{"compound": "Hg3 S5 Se3 Zn5", "space_group": "P3m1, no. 156", "system": "-2.4% biaxial strain in the (0001) plane", "method": "r2SCAN+rVV10", "calculated energy band gap [eV]": 0.00}
{"compound": "Hf1 N2 O1 Zr1", "space_group": "I4mm, no. 107", "system": "at 3 GPa", "method": "r2SCAN0", "calculated energy band gap [eV]": 3.93}
{"compound": "Cs1 In1 Rb1 Te2 Tl1", "space_group": "Pm, no. 6", "method": "hybrid DFT (HSE06)", "calculated energy band gap [eV]": 1.54}
{"compound": "CaTe", "space_group": "Pm-3m", "system": "at 1.5 GPa", "method": "HISS", "calculated energy band gap [eV]": 0.57, "measured": "CaTe (Fm-3m) at ambient pressure: optical gap = 4.1 eV"}
{"compound": "Cs2TeO3", "space_group": "P321", "method": "TASK", "calculated energy band gap [eV]": 4.90}
{"compound": "YSi2 (yttrium disilicide)", "space_group": "P6/mmm, no. 191", "method": "hybrid DFT (HSE06)", "calculated energy band gap [eV]": 0.00, "measured": "YSi2 (phase not stated): band gap = 0 eV (metallic, no gap)"}
{"compound": "MgHfO3", "space_group": "R3c", "method": "SOGGA11-X", "calculated energy band gap [eV]": 9.19}
{"compound": "palladium platinum hydride PdPtH6", "space_group": "R-3, no. 148", "system": "-1.6% biaxial strain in the (10-10) plane", "method": "hybrid DFT (HSE06)", "calculated energy band gap [eV]": 0.00}
{"compound": "magnesium cadmium sulfide Mg2Cd3S5", "space_group": "Imm2, no. 44", "system": "-1% biaxial strain in the (100) plane", "method": "DFT-PBEsol", "calculated energy band gap [eV]": 1.70}
{"compound": "Ge9 Si1", "space_group": "I-4m2, no. 119", "system": "+0.8% uniaxial strain along [110]", "method": "DFT-PBEsol", "calculated energy band gap [eV]": 0.17}
{"compound": "Be4Se3O", "space_group": "P-43m", "method": "DFT (r2SCAN)", "calculated energy band gap [eV]": 2.06}
{"compound": "CsPbBr3 (caesium lead bromide)", "space_group": "R-3c, no. 167", "system": "-1.5% biaxial strain in the (0001) plane", "method": "GW (G0W0@r2SCAN)", "calculated energy band gap [eV]": 3.31}
{"compound": "Si (elemental silicon)", "space_group": "Ia-3, no. 206", "system": "+1.2% uniaxial strain along [111]", "method": "HSEsol", "calculated energy band gap [eV]": 0.00, "measured": "unstrained Si (Ia-3): band gap = 0.03 eV (far-infrared transmission)"}
{"compound": "mercury zinc telluride HgZn4Te5", "space_group": "R3m, no. 160", "system": "at 1.5 GPa", "method": "DD-r2SCANH+SOC", "calculated energy band gap [eV]": 1.26}
{"compound": "MgP3", "space_group": "R-3m", "system": "on the lattice of AlP3", "method": "DFT (LDA)", "calculated energy band gap [eV]": 0.00}
{"compound": "Ru-Rh-Ni-Al compound Ru2RhNiAl4", "space_group": "Pmm2, no. 25", "system": "-3% uniaxial strain along [100], other dimensions held", "method": "vdW-DF2", "calculated energy band gap [eV]": 0.00}